## Al<sub>2</sub>AsSb (R3m, #160)
DFT-PBEsol results
transverse sound velocity v<sub>t</sub> of the polycrystalline aggregate: 2.870 km/s
θ<sub>D</sub>^el: 320.8 K

## CrW (Cmmm, #65)
DFT-PBE results
transverse sound velocity v<sub>t</sub> of the polycrystalline aggregate: 3.065 km/s
θ<sub>D</sub>^el: 421.6 K

## SnGe<sub>4</sub>SiN<sub>8</sub> (R3m, #160)
DFT-PBEsol results
transverse sound velocity v<sub>t</sub> of the polycrystalline aggregate: 4.800 km/s
θ<sub>D</sub>^el: 730.0 K

## zinc-blende SiGe
DFT-PBE results
transverse sound velocity v<sub>t</sub> of the polycrystalline aggregate: 3.855 km/s
θ<sub>D</sub>^el: 451.2 K

## GaAl3As3Sb (R3m)
DFT-r2SCAN results
transverse sound velocity v<sub>t</sub> of the polycrystalline aggregate: 3.122 km/s
θ<sub>D</sub>^el: 355.6 K

## Hg2GeSe4 (Aem2)
PET-OMAD-S (machine-learned potential) results
transverse sound velocity v<sub>t</sub> of the polycrystalline aggregate: 1.405 km/s
θ<sub>D</sub>^el: 158.0 K

## In2SeS (Pmn21)
DFT-PBE results
transverse sound velocity v<sub>t</sub> of the polycrystalline aggregate: 1.668 km/s
θ<sub>D</sub>^el: 181.2 K

## GeTi3O8 (C2/m)
DFT-PBEsol results
transverse sound velocity v<sub>t</sub> of the polycrystalline aggregate: 4.961 km/s
θ<sub>D</sub>^el: 761.2 K

## anatase iridium dioxide
DFT-PBEsol results
transverse sound velocity v<sub>t</sub> of the polycrystalline aggregate: 2.777 km/s
θ<sub>D</sub>^el: 404.8 K

## TaMo (Cmmm)
DFT-r2SCAN results
transverse sound velocity v<sub>t</sub> of the polycrystalline aggregate: 2.403 km/s
θ<sub>D</sub>^el: 314.8 K

## wurtzite aluminum antimonide
DFT-r2SCAN results
transverse sound velocity v<sub>t</sub> of the polycrystalline aggregate: 2.759 km/s
θ<sub>D</sub>^el: 295.3 K
experiment: AlSb (F-43m): transverse speed of sound = 2.84 km/s; AlSb (zincblende, F-43m): Debye temperature = 292 K (300 K)

## diamond-cubic Ge (Fd-3m)
PW91 results
transverse sound velocity v<sub>t</sub> of the polycrystalline aggregate: 2.897 km/s
θ<sub>D</sub>^el: 330.0 K
experiment: transverse speed of sound = 3.18 km/s (298 K, quasi-isotropic), Debye temperature = 370 K (diamond structure, approximate value)

## AgCu<sub>7</sub>O<sub>4</sub> (R-3m, #166)
DFT-PBEsol results
remark: doubtful
transverse sound velocity v<sub>t</sub> of the polycrystalline aggregate: 0.845 km/s
θ<sub>D</sub>^el: 121.8 K

## δ′-niobium mononitride (P6<sub>3</sub>/mmc, #194), started as NiAs type
DFT-PBE results
transverse sound velocity v<sub>t</sub> of the polycrystalline aggregate: 4.718 km/s
θ<sub>D</sub>^el: 703.0 K
experiment: NbN (hexagonal epsilon-NbN, P63/mmc): transverse speed of sound = 4.91 km/s (ceramic, 300 K, ultrasonic interferometry); NbN (phase not stated): Debye temperature = 309 K

## MnPtSb (P-43m, #215)
PET-OMat-S (machine-learned potential) results
transverse sound velocity v<sub>t</sub> of the polycrystalline aggregate: 1.594 km/s
θ<sub>D</sub>^el: 195.4 K

## In<sub>2</sub>AlN<sub>3</sub> (I-4m2, #119)
DFT-PBE results
transverse sound velocity v<sub>t</sub> of the polycrystalline aggregate: 3.393 km/s
θ<sub>D</sub>^el: 467.4 K

## SnZnTe2 (Cm)
DFT-PBEsol results
transverse sound velocity v<sub>t</sub> of the polycrystalline aggregate: 1.755 km/s
θ<sub>D</sub>^el: 193.5 K

## CuPt-ordered GaAlAs<sub>2</sub>
DFT (LDA) results
transverse sound velocity v<sub>t</sub> of the polycrystalline aggregate: 3.102 km/s
θ<sub>D</sub>^el: 364.4 K

## Al<sub>3</sub>AsSb<sub>2</sub> (P3m1, #156)
DFT (LDA) results
transverse sound velocity v<sub>t</sub> of the polycrystalline aggregate: 2.878 km/s
θ<sub>D</sub>^el: 320.1 K

## Ba2AlNbO6 (Fm-3m)
DFT-PBEsol results
transverse sound velocity v<sub>t</sub> of the polycrystalline aggregate: 4.010 km/s
θ<sub>D</sub>^el: 569.4 K

## β-SrSi2 (I41/amd)
DFT-r2SCAN results
transverse sound velocity v<sub>t</sub> of the polycrystalline aggregate: 3.364 km/s
θ<sub>D</sub>^el: 390.9 K
experiment: SrSi2 (P4332): Debye temperature = 380 K (polycrystal, from elastic constants, quoted from Hashimoto et al.)

## Nb<sub>4</sub>As<sub>3</sub>P (P1, #1), P1 order with 50% unlike pairs
SevenNet-0 (machine-learned potential) results
transverse sound velocity v<sub>t</sub> of the polycrystalline aggregate: 2.613 km/s
θ<sub>D</sub>^el: 336.2 K

## WNb (Cmmm, #65)
DFT-PBE results
transverse sound velocity v<sub>t</sub> of the polycrystalline aggregate: 2.410 km/s
θ<sub>D</sub>^el: 314.4 K

## RuCoPtSi6 (P-3m1), P-3m1 order with 33% unlike pairs
PET-OMat-S (machine-learned potential) results
transverse sound velocity v<sub>t</sub> of the polycrystalline aggregate: 2.397 km/s
θ<sub>D</sub>^el: 328.8 K

## Mg2Cd2CaZnSe6 (Cm)
DFT-PBEsol results
transverse sound velocity v<sub>t</sub> of the polycrystalline aggregate: 1.626 km/s
θ<sub>D</sub>^el: 181.5 K

## MgZn<sub>5</sub>O<sub>6</sub> (Cm, #8)
DFT-PBE results
transverse sound velocity v<sub>t</sub> of the polycrystalline aggregate: 2.887 km/s
θ<sub>D</sub>^el: 418.0 K

## Cd2MgZnTe4 (Ama2)
PET-OMat-S (machine-learned potential) results
transverse sound velocity v<sub>t</sub> of the polycrystalline aggregate: 1.698 km/s
θ<sub>D</sub>^el: 174.6 K

## CsCdF2I (Pmmm)
DFT-PBE results
transverse sound velocity v<sub>t</sub> of the polycrystalline aggregate: 1.496 km/s
θ<sub>D</sub>^el: 165.2 K

## TaSbO5 (Cmcm)
DFT-PBEsol results
transverse sound velocity v<sub>t</sub> of the polycrystalline aggregate: 3.427 km/s
θ<sub>D</sub>^el: 477.2 K

## TiSiC<sub>2</sub> (P3m1, #156), P3m1 order with 38% unlike pairs
MACE-MPA-0 (machine-learned potential) results
transverse sound velocity v<sub>t</sub> of the polycrystalline aggregate: 4.170 km/s
θ<sub>D</sub>^el: 610.5 K

## zinc-blende ZnSe (F-43m)
DFT-PBEsol results
transverse sound velocity v<sub>t</sub> of the polycrystalline aggregate: 2.321 km/s
θ<sub>D</sub>^el: 274.1 K
experiment: transverse speed of sound = 2.46 km/s, Debye temperature = 270 K (calorimetric, T to 0 limit, from fit to heat capacity data)

## TiNb (Cmmm)
DFT-PBEsol results
transverse sound velocity v<sub>t</sub> of the polycrystalline aggregate: 2.322 km/s
θ<sub>D</sub>^el: 304.1 K
experiment: Ti0.5Nb0.5 (alloy): Debye temperature = 236 K (calorimetric, read from smoothed curve through measured alloy data)